When AgAlSe2 in P63/mmc, hexagonal is calculated with DFT-HSE06, the calculated lowest direct bandgap is 1.963 eV. As measured, AgAlSe2 (I-42d) has a band gap of 2.7 eV (powder, diffuse reflectance).
We ran evGW0@PBEsol on CdI2-type HfS2 and found that its calculated lowest direct bandgap is 3.140 eV.
When HfSiGe2O8 in C2/m, monoclinic is calculated with DFT-HSE06, the calculated lowest direct bandgap is 4.363 eV.
We ran DFT-HSE06 on NaLiH4O2BrI in Pm, monoclinic (under 4 GPa) and found that its calculated lowest direct bandgap is 5.255 eV.
We ran DFT-HSE06 on NaLiCdO2 in C2/m, monoclinic ((001) biaxial strain, ε = +0.75%) and found that its calculated lowest direct bandgap is 2.433 eV, its E_strain is 0.590 meV per atom and its ⟨σ∥⟩ (tension positive) is 0.931 GPa.
We ran DFT-r2SCAN on Sr2SeF2 in I4/mmm and found that its calculated lowest direct bandgap is 3.715 eV.
We ran SOGGA11-X on TeO3 in R-3c (-3% biaxial strain in the (0001) plane, other dimensions held) and found that its calculated lowest direct bandgap is 5.668 eV, its E_strain is 17.58 meV per atom and its ⟨σ∥⟩ (tension positive) is -8.210 GPa.
We ran HISS on PbS2 in R-3m, rhombohedral (lattice parameters set to SnS2 values) and found that its calculated lowest direct bandgap is 1.038 eV.
When CH4 in C2/c, monoclinic (under 8 GPa) is calculated with HSE06+D3, the calculated lowest direct bandgap is 10.02 eV.
We ran DFT-HSE06 on Ra2Be4AsP3 in Amm2, orthorhombic and found that its calculated lowest direct bandgap is 1.124 eV.
When Li7TaO6 in R3, rhombohedral (ε_[0001] = -1.2%, uniaxial) is calculated with OFR2, the calculated lowest direct bandgap is 4.774 eV.
When Hf3N4 in R-3m, rhombohedral is calculated with GW (G₀W₀@HSE06), the calculated lowest direct bandgap is 2.401 eV. In experiments on Hf3N4 (I-43d), the band gap is 1.8 eV (at an unstated temperature, by x-ray absorption and emission).